First-principles data

Formula	Space group	Case	Method	Remark	Result	experiment
antifluorite Mg2Ge	Fm-3m	-	DFT (LDA)	-	V/N 21.1 Å3/atom	-
GaSe	-	sheet, +3% uniaxial strain in its plane, at right angles to a shortest lattice vector, other dimensions held	DFT-PBE	-	ionization potential 5.74 eV	-
Si4TaTi	F222, #22	at 16 GPa	MACE-MPA-0 (machine-learned potential)	-	V/N 13.3 Å3/atom	-
BiLi2NbO6	R-3, #148	biaxially strained by +2.4% in the (0001) plane	PET-OMat-S+D3(BJ) (machine-learned potential)	-	V/N 11.7 Å3/atom	-
ordered Ge0.1Si0.9	R3m, #160	-	DFT-HSE06	-	calculated bandgap energy 1.11 eV	-
Lu2V3Cu9P7	Pm	-	DFT-PBE	-	maximum local spin moment 1.240 μB	-
HfZrO4	P21/m	-1.6% biaxial strain in the (001) plane	DFT-PBEsol	-	electron band mass 0.78 mₑ	-
VNb3P4	Pmm2	-	PET-OMat-S (machine-learned potential)	-	bulk modulus K 172 GPa	-
CGeSi6	Pm, #6	biaxially strained by -4.5% in the (001) plane	revPBE	-	electronic density of states near the Fermi level (within about 0.2 eV) 0.166 states/eV per atom	-
ordered Si0.125Ge0.875	P3m1, #156	-4.5% strain applied along the [0001] axis	DFT (LDA)	doubtful	strain energy per atom 21.99 meV/atom	-
RuTl2	I4_1/amd, #141	-	r2SCAN+D3(BJ)-ATM+SOC	-	calculated bandgap energy 0.00 eV	-
TlAlF4	P4/mmm	+1.5% uniaxial strain along [001]	DFT (LDA)	-	V/N 13.5 Å3/atom	unstrained TlAlF4 (P4/mmm): volume 14.23 Å³/atom (diffraction)